Calculated properties

| compound | space group | system | theory | remark | result | observed |
|---|---|---|---|---|---|---|
| Au3VSe3S | R3m | - | PBE | doubtful | electron effective mass 1.60 m₀ | - |
| TiSiC2 | P3m1 | - | PBEsol | - | calculated direct band gap 0.922 eV | - |
| corundum-type In2O3 | R-3c | - | PBE | doubtful | hole effective mass (harmonic mean over directions) 1.626 m₀ | - |
| Al4PSb2As | Pmm2 | - | PBEsol | - | cell volume per atom 25.3 A^3/atom | - |
| Hf3ZrN4 | #65 | - | PBE | - | a-axis length 6.438 Å; b-axis lattice constant 9.103 Å; lattice parameter c 3.216 Å; mass per unit volume 12.03 g/cm³; ⟨d_NN⟩ 2.259 Å; shortest N–neighbor distance in the first coordination shell 2.242 Å | - |
| cubic barium zirconate | #221 | uniaxially strained by +1.2% along [111] | GLLB-SC | - | hole effective mass (harmonic mean over directions) 1.494 m₀ | - |
| Co2Ag2AlSb | #156 | at the lattice parameters of Co2Ag2AlAs | PBE | - | ⟨d_NN⟩ 2.509 Å; average Sb-site bond length (4 nearest neighbors) 2.524 Å | - |
| Pb2ZrSnO6 | #107 | - | PBEsol | - | electron effective mass 0.32 m₀ | - |
| In2Al2As2SbP | #6 | (100) biaxial strain, ε = -1% | PET-OMAD-S+D3(BJ) (machine-learned potential) | - | cell volume per atom 25.2 A^3/atom | - |
| stishovite (SiO2) | P42/mnm | - | PBEsol | - | c33 714.5 GPa; c44 239.0 GPa; Hill-averaged Poisson ratio 0.210; longitudinal sound velocity v_l (polycrystalline) 11.61 km s⁻¹; shear sound speed (polycrystalline) 7.032 km s⁻¹; θ_D from elastic constants 1164 K | C33 776 GPa (stishovite (rutile structure), 298 K), C44 252 GPa (stishovite (rutile structure), 298 K), Poisson's ratio 0.217 (stishovite, 298 K, isotropic aggregate average from single-crystal elastic constants), longitudinal speed of sound 11.771 km/s (stishovite, single crystal, 298 K, Hill average from single-crystal constants, Brillouin scattering), transverse speed of sound 7.16 km/s (stishovite, 300 K), Debye temperature 1183 K (single crystal, from elastic constants, mean sound speed from measured single-crystal elastic constants) |
| SnPbBr4 | #10 | - | rev-vdW-DF2 | - | hole effective mass (harmonic mean over directions) 0.905 m₀ | - |
| NbTaB2 | P4/mmm | on the lattice of NbTaC2 | PBE | - | c13 123.8 GPa; c33 785.0 GPa; c44 144.5 GPa; Hill-averaged Poisson ratio 0.253; longitudinal sound velocity v_l (polycrystalline) 7.437 km s⁻¹; shear sound speed (polycrystalline) 4.275 km s⁻¹ | - |
| kesterite Ag2ZnSiSe4 | - | - | PBEsol | - | electron effective mass 0.08 m₀ | - |
| InAu3O2 | #51 | uniaxially strained by +1.5% along [001] | r2SCAN | - | electronic DOS in a window of about ±0.4 eV centered on the Fermi energy 0.157 states/eV per atom; total energy per atom referenced to zero strain 0.107 meV per atom; longitudinal stress in uniaxial tension (+) or compression (−) 0.222 GPa | - |
| MgCdHg8Se10 | #156 | - | r2SCAN | - | mass per unit volume 7.168 g/cm³; ⟨d_NN⟩ 2.664 Å; a-axis length 4.362 Å; lattice parameter c 35.59 Å; average Hg-site bond length (4 nearest neighbors) 2.680 Å | - |
| wolframite-type GaTaO4 | P2/c | - | PBEsol | - | cell volume per atom 10.6 A^3/atom | - |